DFT results

Ba₂VO₃H (space group Immm, no. 71) / PBEsol (remark: doubtful: it relaxed to a cell whose proportions differ from the given one's by over 8%) / net moment 0.00 μB per atom
Mg4Sc6HfZr (space group I4/mmm) / rev-vdW-DF2 / density of states within about 0.4 eV of the Fermi level 1.113 states/eV per atom
TaMoCN (space group P3m1, no. 156), (0001) plane strained biaxially by +1% / PBEsol / volume 10.7 Å³ per atom
In₂Al₃PAs₄ (space group Imm2, no. 44) / PBEsol / volume 24.3 Å³ per atom
GePbC (space group I4₁md, no. 109) / PBEsol / density of states within about 0.2 eV of the Fermi level 0.481 states/eV per atom
Cs2AgSbF6 (space group Fm-3m) / PBEsol / median energy of the optical transitions 8.402 eV
SbGaH6 (space group Fm-3m) / r2SCAN / density 3.155 g/cm³ / mean distance to the nearest neighbour 1.801 Å / lattice constant a 7.464 Å / mean distance from the H site to its first shell of neighbours 1.780 Å
GdAgOSe (space group P4/nmm), +3% biaxial strain in the (001) plane / PBEsol / largest spin moment on one atom 6.770 μB / energy relative to the unstrained cell 14.48 meV/atom / mean in-plane stress, positive in tension 4.142 GPa
Al₄CO₄ (space group Cmc2₁, no. 36), applied [010]–[100] shear of +4.5% / MGGAC / median energy of the optical transitions 10.37 eV
PtCo₃Al₄ (space group P4/mmm, no. 123), +1.5% [110] uniaxial strain / r2SCAN / density of states within about 0.2 eV of the Fermi level 0.323 states/eV per atom / energy relative to the unstrained cell 2.340 meV/atom / uniaxial stress, positive in tension 4.066 GPa
BaSrAl4S8 (space group C222), +1% biaxial strain in the (100) plane / HSE06 / longest distance from Sr to its first shell of neighbours 3.238 Å / strain normal to the (100) plane -0.303 %
CdMg₇S₆Se₂ (space group P3m1, no. 156) / LDA / mean electron mass 0.25 electron masses
In₂BiTe (space group P4/mmm, no. 123) / r2SCAN / density 7.737 g/cm³ / mean distance to the nearest neighbour 3.105 Å / lattice constant a 4.424 Å / lattice constant c 6.210 Å / mean distance from the Te site to its 6 nearest neighbours 3.120 Å
NbCu₃ (space group Fm3̄m, no. 225) / r2SCAN / bulk modulus 176 GPa
C₈H₆O₄ (space group P1̄, no. 2), under 2 GPa pressure / r²SCAN+rVV10 / volume 8.3 Å³ per atom [measured: C8H6O4 (P-1) at ambient pressure: volume 9.85 Å³/atom (298 K, diffraction)]
Rb₃VSeTe₃ (space group R3m, no. 160) / rSCAN / calculated band gap 0.94 eV
Li2HCl (space group R-3m), +3% biaxial strain in the (0001) plane, other dimensions held / PBEsol / lowest optical phonon at the zone centre (negative if imaginary) 200.0 cm⁻¹
In₃Se₂S (space group P3m1, no. 156) / rev-vdW-DF2 / volume 28.7 Å³ per atom
LaZnGa (space group Imma, no. 74) / PBEsol / transverse speed of sound in a polycrystal 2.286 km/s / elastic Debye temperature 277.2 K
SiH₈ (space group I4̄m2, no. 119), under 0.5 GPa pressure / r²SCAN+D3(BJ) / volume 10.0 Å³ per atom
MgZr₃N₄ (space group I4/mmm, no. 139) / MACE-MPA-0 (machine-learned potential) / bulk modulus 209 GPa
CsNiIrCl₆ (space group P312, no. 149) / PBEsol / volume 28.0 Å³ per atom
Sn₅S₇ (space group P3̄m1, no. 164), (0001) plane strained biaxially by -1.6% / r²SCAN+rVV10 / lattice constant a 3.809 Å / lattice constant c 21.84 Å / density 4.950 g/cm³ / mean distance to the nearest neighbour 2.652 Å / shortest distance from Sn to its first shell of neighbours 2.595 Å / longest distance from Sn to its first shell of neighbours 2.914 Å
CdCN₂ (space group R3̄m, no. 166), -2.4% equibiaxial strain in (0001), other strain components zero / HSE06 / calculated smallest direct gap 3.847 eV / energy relative to the unstrained cell 9.630 meV/atom / mean in-plane stress, positive in tension -4.774 GPa
BaSr₄SnS₆ (space group C2/m, no. 12) / LDA / energy of formation -1.98 eV per atom
ZnPbHg₆Te₈ (space group Pm, no. 6) / PET-OMAD-S (machine-learned potential) / volume 34.9 Å³ per atom
Ba2SrScO6 (space group Fm-3m), at 8 GPa / SevenNet-l3i5 (machine-learned potential) / volume 16.0 Å³ per atom
C10H18 (space group P21/c), at 1.5 GPa / TM / hole mass (harmonic mean over directions) 2.256 m_e
Sr₂Ca₂Bi₂Se (space group I4/mmm, no. 139), under 1 GPa pressure / HSE06 / calculated band gap 0.97 eV
3R-Lu₂CCl₂, under 2 GPa pressure / r²SCAN+D3(BJ) / volume 19.3 Å³ per atom
Ta₂W₃ (space group I4/mmm, no. 139) / PBEsol / density of states within about 0.2 eV of the Fermi level 0.493 states/eV per atom / shear modulus (Hill average) 113.8 GPa / Young's modulus (Hill average) 300.2 GPa / elastic constant C11 459.3 GPa / elastic constant C12 180.0 GPa / elastic constant C13 191.1 GPa [measured: Ta0.4W0.6 (alloy, Im-3m): Young's modulus 290 GPa (polycrystal, powder metallurgy, read from smoothed curve)]
Cd4AgAl3 (space group P4/mmm) / HSEsol+SOC / density of states within about 0.2 eV of the Fermi level 0.298 states/eV per atom